Compound, Symmetry, Case, Theory, Remark, Result, lab value
BaCaHf2O6, P4/mmm, -, MACE-MPA-0 (machine-learned potential), -, bulk modulus 164 GPa, -
AgCrSSe, R3m, at 1.5 GPa, PBEsol+U, -, largest spin moment on one atom 3.152 μB, -
RuGa, Pnma, on the lattice of AuGa, DFT (PBEsol), -, density of states within about 0.2 eV of the Fermi level 1.349 states/eV per atom, -
CuAu-ordered AlInAs2, P-4m2, +1.2% biaxial strain in the (001) plane, MACE-MPA-0 (machine-learned potential), -, "energy relative to the unstrained cell 1.496 meV/atom; mean in-plane stress, positive in tension 0.755 GPa", -
Li2CuSb, F-43m, +2% isotropic strain within the (001) plane, DFT (PBEsol), -, density 5.314 g/cm³; mean distance to the nearest neighbour 2.725 Å; shortest distance from Li to its first shell of neighbours 2.725 Å; longest distance from Li to its first shell of neighbours 2.725 Å; strain normal to the (001) plane -2.166 %, -
WMoO6, P21, -, PW91, doubtful, electron effective mass 0.47 electron masses, -
LaMnFe, Imma, -, DFT (PBE), -, volume 17.7 Å³ per atom, -
LiNiGa, P-62m, using the TiNiGa cell parameters, DFT-LDA, -, density of states within about 0.2 eV of the Fermi level 0.499 states/eV per atom, -
NaGaS2, I4/mcm, -, PET-OMat-S (machine-learned potential), -, elastic constant C44 11.11 GPa; Poisson's ratio (Hill average) 0.311; longitudinal speed of sound in a polycrystal 3.971 km/s; transverse speed of sound in a polycrystal 2.080 km/s; elastic Debye temperature 251.9 K, -
TcN, P63/mmc, -, AM05, -, density of states within about 0.2 eV of the Fermi level 0.650 states/eV per atom; mean Fermi velocity 5.484 10⁵ m/s, -
La2Si2O7, Fd-3m, -1.6% uniaxial strain parallel to [001], MACE-MPA-0+D3(BJ) (machine-learned potential), -, lowest optical phonon at the zone centre (negative if imaginary) 51.01 cm⁻¹, -
Li2InSb, P4/mmm, -, DFT (PBEsol), -, lattice constant a 3.363 Å, -
L12 Fe3Ga, Pm-3m, -, LDA (VWN), -, density of states within about 0.2 eV of the Fermi level 0.595 states/eV per atom; mean Fermi velocity 2.580 10⁵ m/s; spin polarisation near the Fermi level -5.96 %; largest spin moment on one atom 2.286 μB, Fe3Ga (Fm-3m): ordered moment = 2.5 μB (for Fe)
Pb2HfTiO6, P4mm, +1% uniaxial strain parallel to [001], DFT (PBE), -, calculated smallest direct gap 2.770 eV, -
KFeBr4, P4/mmm, -, DFT (PBEsol), -, formation energy -0.89 eV per atom, -
TiHfC2, P3m1, -, SevenNet-l3i5 (machine-learned potential), -, lowest optical phonon at the zone centre (negative if imaginary) 207.3 cm⁻¹, -
ZnCu2P2, I4/mmm, -, DFT (PBEsol), -, formation energy 0.06 eV per atom, -
MoRe3S4Te4, R3m, -3% isotropic strain within the (0001) plane, DFT (PBE), -, lattice constant a 6.956 Å; lattice constant c 18.37 Å; density 8.371 g/cm³; mean distance to the nearest neighbour 2.491 Å; shortest distance from S to its first shell of neighbours 2.341 Å; longest distance from S to its first shell of neighbours 2.349 Å, -
MoVAl, I4mm, -, PET-OMat-S (machine-learned potential), -, elastic constant C44 65.25 GPa; Poisson's ratio (Hill average) 0.322; longitudinal speed of sound in a polycrystal 6.235 km/s; transverse speed of sound in a polycrystal 3.198 km/s; elastic Debye temperature 432.9 K, -
Fe3O5, Amm2, -, DFT (PBE), doubtful, density of states within about 0.4 eV of the Fermi level 0.728 states/eV per atom, -
ZrCu2Cd, Fm-3m, -, DFT (PBE), -, density of states within about 0.2 eV of the Fermi level 0.354 states/eV per atom; mean Fermi velocity 5.366 10⁵ m/s; shear modulus (Hill average) 50.74 GPa; Young's modulus (Hill average) 132.7 GPa; elastic constant C11 154.2 GPa; elastic constant C12 95.63 GPa, -
cubic perovskite CsHgF3, Pm-3m, -, DFT-LDA, -, volume 18.3 Å³ per atom, volume = 19.09 Å³/atom (diffraction)
tetragonal LaVO4, I41/amd, +1% isotropic strain within the (100) plane, r2SCAN meta-GGA, doubtful, hole mass (harmonic mean over directions) 1.548 m_e, -
Ga2Al4PAs5, Cm, -, GW (G0W0@PBE), -, calculated band gap 1.81 eV, -
YN, Fm-3m, using the LuN cell parameters, WC, -, density of states within about 0.2 eV of the Fermi level 0.026 states/eV per atom, -
ZrSe2, I41/amd, -, MACE-MPA-0 (machine-learned potential), -, formation energy -1.19 eV per atom, -
NbMoN2, Imm2, +3% isotropic strain within the (001) plane, DFT (PBEsol), -, volume 10.7 Å³ per atom, -
Cs2PNO6, Pm, +2% isotropic strain within the (100) plane, PBE0@PBE, -, calculated band gap 5.82 eV, -
TiHfCN, R3m, +1% uniaxial strain parallel to [11-20], rSCAN, -, density of states within about 0.2 eV of the Fermi level 0.299 states/eV per atom; mean Fermi velocity 6.631 10⁵ m/s, -
MgSiAs2O8, Amm2, -, MACE-MPA-0+D3(BJ) (machine-learned potential), -, bulk modulus 70 GPa, -
HfZrTiN3, P3m1, -, AM05, -, calculated band gap 0.00 eV, -
ErGa3, Pm-3m, at 15 GPa, DFT (PBEsol), -, volume 15.6 Å³ per atom, ErGa3 (Pm-3m) at ambient pressure: volume = 18.67 Å³/atom (diffraction)